B5P2AsSb2 [P1]
functional: HSE06
volume: 14 Å³/atom

ordered Ga0.5Al0.5As0.25Sb0.75 [Cm]
functional: r²SCAN
volume: 27 Å³/atom

BiYO3 [R-3]
functional: HSE06
volume: 15 Å³/atom

PtCs4O4 [I4/m]
functional: SevenNet-l3i5 (machine-learned potential)
volume: 26 Å³/atom

Sn2Al3PdMg3 [P-62m]
functional: MACE-MPA-0 (machine-learned potential)
volume: 21 Å³/atom

ordered ZnS0.25Se0.25Te0.5 [I-42m]
functional: r²SCAN
volume: 25 Å³/atom

GaZr3C [Cmcm]
functional: SevenNet-l3i5 (machine-learned potential)
volume: 18 Å³/atom

ordered Li2SiSe1.5S1.5 [P1]
functional: LDA
volume: 20 Å³/atom

ordered In0.8Ga0.2As0.8Sb0.2 [Imm2]
functional: r2SCAN+D3(BJ)
volume: 28 Å³/atom

Ga3Mn3Pt2PdBa3 [Cm]
functional: SevenNet-l3i5 (machine-learned potential)
volume: 25 Å³/atom

Y2NiN2 [I4/mmm]
functional: MACE-MPA-0 (machine-learned potential)
volume: 14 Å³/atom

ordered Hf0.5Zr0.5H2S2 [C2/m]
functional: PET-OMAD-S+D3(BJ) (machine-learned potential)
volume: 17 Å³/atom

In4ZrSc5 [P4/mmm]
functional: MACE-MPA-0 (machine-learned potential)
remark: doubtful: it relaxed to a cell whose proportions differ from the given one's by over 8%
volume: 23 Å³/atom

NaCl-type HgPo
functional: HSE06
volume: 30 Å³/atom
experimental value: volume = 30.52 Å³/atom (diffraction)

Ag3CaSr2 [P-3m1]
functional: r²SCAN
volume: 28 Å³/atom

Ru3ZrHf2Ge2Si [Amm2]
functional: MACE-MPA-0 (machine-learned potential)
volume: 16 Å³/atom

TiTa2O6 [Cm]
functional: MACE-MPA-0 (machine-learned potential)
volume: 12 Å³/atom

ordered ScTa0.5Nb0.5O4 [Immm]
functional: MS-PBEl
volume: 12 Å³/atom

Zr2Hf [P6/mmm]
functional: r²SCAN
volume: 23 Å³/atom

SnZnO3 [Pnma]
functional: PBEsol
volume: 11 Å³/atom

KPF6 [R-3]
functional: PBEsol
volume: 14 Å³/atom
experimental value: KPF6 (Pa-3): volume = 14.32 Å³/atom (diffraction)

Sn6Co4Y [I-42m]
functional: r²SCAN
volume: 19 Å³/atom

SnGe3Pb3C3 [R3m]
functional: r2SCAN+rVV10
volume: 20 Å³/atom

AuCa2O2Br [R-3m]
functional: MACE-MPA-0 (machine-learned potential)
volume: 20 Å³/atom